Computed values

We ran PBE on TaNCl (space group Pmmn) (compare: mixture) and found that its volume per atom (PBE) is 20.35 Å³ per atom and its PBE formation energy is -1.179 eV/atom.

When NaVWO6 (space group P3) (compare: mixture) is calculated with PBE, the volume per atom (PBE) is 13.18 Å³ per atom and the PBE formation energy is -2.205 eV/atom.

Experiment gives TmRu3B2 (P6/mmm) a volume of 12.97 Å³/atom (diffraction). When TmRu3B2 (space group P6/mmm) (compare: mixture) is calculated with PBE (remark: 4f levels left out), the volume per atom (PBE) is 13.09 Å³ per atom and the PBE formation energy is -0.474 eV/atom.

We ran PBE on Au4BrCl3 (space group Pmm2) (compare: mixture) and found that its volume per atom (PBE) is 32.83 Å³ per atom and its PBE formation energy is -0.218 eV/atom.

In experiments on SrTa2O6 (Pnma), the volume is 13.12 Å³/atom (diffraction). When SrTa2O6 (space group P4/mmm) (compare: structure) is calculated with PBE, the volume per atom (PBE) is 14.00 Å³ per atom and the PBE formation energy is -2.999 eV/atom.

We ran PBE on ThOs3B2 (space group P6/mmm) (compare: mixture) and found that its volume per atom (PBE) is 13.91 Å³ per atom and its PBE formation energy is -0.358 eV/atom.

When CoSnO3 (space group R-3) (compare: mixture) is calculated with PBE, the volume per atom (PBE) is 11.71 Å³ per atom, the PBE formation energy is -1.151 eV/atom and the maximum atomic magnetic moment (PBE) is 2.47 μB.

When Cu2Ni(CN)3 (space group Cmc21) (compare: elements) is calculated with PBE, the volume per atom (PBE) is 11.89 Å³ per atom, the PBE formation energy is 0.507 eV/atom and the maximum atomic magnetic moment (PBE) is 0.77 μB.